Calculated properties

According to r²SCAN+U, CuNi4O8 (C2/m) has a Li intercalation capacity of 62 mAh/g and an average Li intercalation voltage of 4.28 V. At the r²SCAN level, CuMnSeI (#9) shows a net magnetization of 0.00 μ_B/atom. At the r²SCAN0 level, CsMgF$_{3}$ (#221) shows a formation energy from the elements of -3.52 eV per atom. At the r²SCAN level, Ni$_{3}$Bi$_{2}$S$_{2}$ (#166) shows an average volume per atom of 18.0 Å^3/atom. When Ni3Bi2S2 (C2/m) is measured, the volume is 18.28 Å³/atom (diffraction). At the r²SCAN+U level, Li$_{3}$Ni$_{2}$Cr$_{3}$O$_{8}$ (#22) shows a calculated smallest direct band-gap energy E$_{g}$,dir of 3.30 eV. According to optB86b-vdW, Na2ErInTe4 (R-3m) has a formation energy from the elements of -0.93 eV per atom. According to r²SCAN+rVV10, Rb2NiI6 (Fm-3m) has a highest magnetic moment on any atom of 0.50 μ_B, a μ$_{0M}$ of 0.01 T and an absolute value of the spin polarization at E$_{F}$ of 36 %. At the r²SCAN level, SrMgVN$_{3}$ (#15) shows an average volume per atom of 12.4 Å^3/atom. According to optB86b-vdW, AgPb$_{2}$Au$_{3}$S$_{4}$ (#2) has a formation energy from the elements of -0.24 eV per atom. According to G0W0@r²SCAN, BaBOF$_{3}$ (#9) (start: r²SCAN) has a lowest direct QP gap from one-shot GW starting from r2SCAN of 11.20 eV and a G₀W₀/r²SCAN gap difference E$_{g}$(direct) − E$_{g}$(fundamental) of 0.14 eV. At the r²SCAN level, V2MnSi2 (P4/mbm) shows a net magnetization of 0.00 μ_B/atom. At the PBE level, NaW$_{2}$O$_{6}$ (#123) shows a theoretical density of 7.01 g/cm3, a formation energy ΔE$_{cp}$ relative to the most competing phases of 0 meV per atom, a cohesive energy (E$_{coh}$) of 6.24 eV per atom and an electronic DOS g(E$_{F}$) of 0.16 per eV per atom.